Task: estimate the DFT (PBEsol) result for orthorhombic BaSrPdO3 (space group Imm2).
Answer: computed minimum direct band gap 0.611 eV

Task: estimate the DFT (PBE) result for a 2D sheet of PbFI (in-plane εxx = εyy = -0.75%).
Answer: computed minimum direct band gap 2.751 eV

Q: What does HSE06@PBE give for trigonal K2NaCl3 (space group P-3m1) (+2.4% equibiaxial strain in (0001))?
A: The computed minimum direct band gap is 6.099 eV.

Task: estimate the LAK result for tetragonal Ba3ZrTi2O9 (space group P4/mmm) (-3.6% equibiaxial strain in (001)).
Answer: computed minimum direct band gap 2.614 eV

Task: estimate the PW91 result for ScInAl4N6 (space group Cm) (-0.75% biaxial strain in the (010) plane).
Answer: computed minimum direct band gap 2.996 eV

Task: estimate the GLLB-SC result for tetragonal Ga2AlSb3 (space group I-4m2).
Answer: computed minimum direct band gap 0.533 eV

Q: What does DFT (LDA) give for tetragonal ordered PbZr0.5Ti0.5O3 (space group P4/mmm)?
A: The computed minimum direct band gap is 2.159 eV.

Q: What does PBE0@PBE give for KAsO2 (space group Pbcm) (+2% biaxial strain in the (100) plane)?
A: The computed minimum direct band gap is 5.975 eV.

When GaP0.5As0.5 (alloy, F-43m) is measured, the smallest direct gap is 2.04 eV (polycrystal, 1e+17 carriers per cm³, 300 K, electroreflectance).
Task: estimate the DFT (PBE) result for Ga2PAs (space group P-4m2) (+0.5% biaxial strain in the (100) plane).
Answer: computed minimum direct band gap 0.655 eV

Task: estimate the DFT (LDA) result for a 2D sheet of CdGeCl6.
Answer: computed minimum direct band gap 2.422 eV

Task: estimate the DFT (r2SCAN) result for monoclinic Ga2Al2GeO8 (space group C2/m) (in the Ga2Al2SiO8 lattice).
Answer: computed minimum direct band gap 4.385 eV

Task: estimate the HSE06@PBE result for trigonal Ga2AlAs3 (space group P3m1).
Answer: computed minimum direct band gap 1.417 eV

Q: What does DFT (r2SCAN) give for tetragonal KLaTi2O6 (space group P4/mmm)?
A: The computed minimum direct band gap is 2.676 eV.

Measurements on unstrained InGaO3 (β-Ga2O3 type, C2/m) find a band gap of 3.3 eV (approximate).
Q: What does PBE0 give for rhombohedral InGaO3 (space group R3c) (-0.8% equibiaxial strain in (0001))?
A: The computed minimum direct band gap is 4.249 eV.

Task: estimate the GW (G0W0 from PBE) result for YAlS3 (space group R-3c).
Answer: computed minimum direct band gap 2.482 eV

In experiments on unstrained PbCl2 (orthorhombic, Pnma), the band gap is 4.88 eV (298 K).
Q: What does PBE0@PBE give for cotunnite (PbCl2) (space group Pnma) (+1.5% biaxial strain in the (001) plane)?
A: The computed minimum direct band gap is 5.688 eV.

Task: estimate the HSE06@PBE result for monoclinic In5AlP6 (space group Pm) (-1% equibiaxial strain in (001)).
Answer: computed minimum direct band gap 1.490 eV

When unstrained Mo0.5W0.5Se2 (alloy, P63/mmc) is measured, the smallest direct gap is 1.56 eV (optical absorption at room temperature).
Task: estimate the revTPSS result for hexagonal ordered Mo0.5W0.5Se2 (space group P-6m2) (in the MoWS4 lattice).
Answer: computed minimum direct band gap 1.304 eV

Experiment gives unstrained Se (P3221) a smallest direct gap of 1.95 eV (at an unstated temperature).
Task: estimate the r2SCAN+rVV10 result for t-Se (+1% strain applied along the [0001] axis) (remark: doubtful: it relaxed to a cell whose proportions differ from the given one's by over 8%).
Answer: computed minimum direct band gap 1.060 eV

Task: estimate the HSE06@PBE result for trigonal ordered Hg0.5Zn0.5S (space group P3m1) (+3% strain applied along the [11-20] axis).
Answer: computed minimum direct band gap 1.401 eV

Task: estimate the GW (G0W0 from PBE) result for rocksalt BaTe (-1.2% strain applied along the [001] axis).
Answer: computed minimum direct band gap 2.996 eV

Q: What does DFT (PBE) give for tetragonal ordered Mg0.5Cd0.25Zn0.25S (space group I-42m) (+2.4% equibiaxial strain in (001))?
A: The computed minimum direct band gap is 2.142 eV.

Experimentally, AlF3 (R-3c) at ambient pressure has a band gap of 11.0 eV (approximate value).
Q: What does DFT (PBEsol) give for α-AlF3 (space group R-3c) (pressurized to 8 GPa)?
A: The computed minimum direct band gap is 8.287 eV.

Q: What does B3LYP give for cubic SnTe2O6 (space group Pa-3)?
A: The computed minimum direct band gap is 5.278 eV.

Measurements on SnO2 (P42/mnm) find a band gap of 3.6 eV (bulk).
Task: estimate the HSE03 result for trigonal SnO2 (space group P3221).
Answer: computed minimum direct band gap 3.154 eV

Task: estimate the DFT (PBEsol) result for tetragonal ordered Hf0.5Zr0.5O2 (space group P-4m2) (-3% equibiaxial strain in (001)).
Answer: computed minimum direct band gap 4.439 eV

Q: What does DFT (r2SCAN) give for monoclinic Ti3SiO8 (space group C2/m) (in the Ge3SiO8 lattice)?
A: The computed minimum direct band gap is 2.026 eV.

Task: estimate the revPBE result for a 2D sheet of ordered Hf0.5Zr0.5Si0.5Ge0.5Te4 (uniaxial ε = +1% along the shortest lattice translation).
Answer: computed minimum direct band gap 0.826 eV

Task: estimate the PBE+D3(BJ) result for orthorhombic ordered Cd0.5Hg0.5BrI (space group Pmm2).
Answer: computed minimum direct band gap 1.421 eV

Q: What does DFT (r2SCAN) give for monoclinic LuScSi2S7 (space group C2) (pressurized to 8 GPa)?
A: The computed minimum direct band gap is 2.156 eV.

Q: What does B3LYP give for orthorhombic ordered Ga0.5Al0.5As0.5P0.5 (space group Pmm2) (pressurized to 3 GPa)?
A: The computed minimum direct band gap is 2.742 eV.

Task: estimate the DFT (PBEsol) result for SiGe5N8 (space group Pm) (-0.75% biaxial strain in the (010) plane).
Answer: computed minimum direct band gap 2.521 eV